- NiAs-type RhBi (P63/mmc): DFT-PBEsol volume 22 Å³/atom; vs observed: volume 20.55 Å³/atom (diffraction)
- trigonal HfZrNbN3 (P3m1), +2.4% biaxial strain in the (10-10) plane: PET-MAD-S 1.6 (machine-learned potential) volume 12 Å³/atom
- hexagonal Fe2CoNi (P-6m2), -1% biaxial strain in the (11-20) plane: PET-OMat-S (machine-learned potential) volume 10 Å³/atom
- α-iron: MEAM (force field) volume 12 Å³/atom; vs observed: volume 11.73 Å³/atom (diffraction)
- trigonal ZrSiC2 (P3m1): SevenNet-0 (machine-learned potential) volume 13 Å³/atom
- monoclinic Sn2PtS3Se3 (Cm), +2.4% biaxial strain in the (001) plane: rVV10 volume 24 Å³/atom
- orthorhombic Na12Hg2CuAgO8 (Amm2): DFT-PBE volume 19 Å³/atom
- CGeSi4 (Imm2): DFT-PBEsol volume 17 Å³/atom
- cubic Hf3SiO8 (P-43m): DFT-r2SCAN volume 10 Å³/atom
- hexagonal AgZn3B (P6/mmm), at 6 GPa: MACE-MPA-0 (machine-learned potential) volume 13 Å³/atom
- hexagonal WReS4 (P-6m2): r2SCAN+D3(BJ) volume 18 Å³/atom
- tetragonal Ba3RuMnO7 (I4mm): PBE+U volume 15 Å³/atom
- orthorhombic TiMo (Cmmm): DFT-r2SCAN volume 16 Å³/atom
- tetragonal Sr2Pd4As2SbP (P4mm), +1.6% biaxial strain in the (100) plane: DFT-r2SCAN volume 21 Å³/atom
- monoclinic LiAgCO3 (P21), P21 order with 67% unlike pairs: DFT-PBEsol volume 11 Å³/atom
- rhombohedral antimony: DFT-PBE volume 32 Å³/atom; vs observed: volume 29.96 Å³/atom (4 K, diffraction)